cobalt magnesium chromium oxide (CoMgCr<sub>4</sub>O<sub>8</sub>) in F-43m
functional: WC
remark: not the ground state
largest single-site spin moment (m<sub>max</sub>): 2.729 Bohr magnetons

orthorhombic chromium monoboride, (001) face, 15.9-Å-thick slab
functional: PBEsol
remark: doubtful: differences from other cells or methods may come from unequal k-meshes, smearings or other settings
largest single-site spin moment (m<sub>max</sub>): 1.074 Bohr magnetons

GaAlAsSb in Pmm2, Fe substituting for Ga, 12.5% Fe
functional: HSE06
largest single-site spin moment (m<sub>max</sub>): 3.252 Bohr magnetons

magnesium manganese oxide (MgMn<sub>4</sub>O<sub>6</sub>) in P-1
functional: r2SCAN
largest single-site spin moment (m<sub>max</sub>): 3.798 Bohr magnetons

gadolinium(III) oxide (Gd<sub>2</sub>O<sub>3</sub>) in Ia-3
functional: PBEsol
largest single-site spin moment (m<sub>max</sub>): 6.786 Bohr magnetons

H4FeO2Cl2 in C2/m, (110) surface, 17.3 Å film
functional: PBE
largest single-site spin moment (m<sub>max</sub>): 3.570 Bohr magnetons

lithium iron telluride (Li<sub>2</sub>FeTe<sub>2</sub>) in P-4m2
functional: revTPSS
remark: not the ground state
largest single-site spin moment (m<sub>max</sub>): 3.343 Bohr magnetons

NiCO3 in R-3c
functional: PW91
largest single-site spin moment (m<sub>max</sub>): 1.530 Bohr magnetons
observed: ordered moment = 1.9 μB (for Ni, at 4.5 K, by neutron diffraction, on a powder)

CdMnSSe in R3m
functional: PBE
remark: not the ground state
largest single-site spin moment (m<sub>max</sub>): 4.224 Bohr magnetons

potassium iron chloride (KFeCl<sub>3</sub>) in Pnma, (001) face, 7.1-Å-thick slab
functional: LDA
largest single-site spin moment (m<sub>max</sub>): 3.455 Bohr magnetons

α-chromic oxide
functional: vdW-DF2
largest single-site spin moment (m<sub>max</sub>): 2.445 Bohr magnetons
observed: ordered moment = 2.76 μB (corundum, for Cr)

cochromite (cobalt(II) chromite)
functional: PBEsol
remark: doubtful: the moment doesn't fit the electron count, so bands are partly filled on this k-mesh
largest single-site spin moment (m<sub>max</sub>): 2.851 Bohr magnetons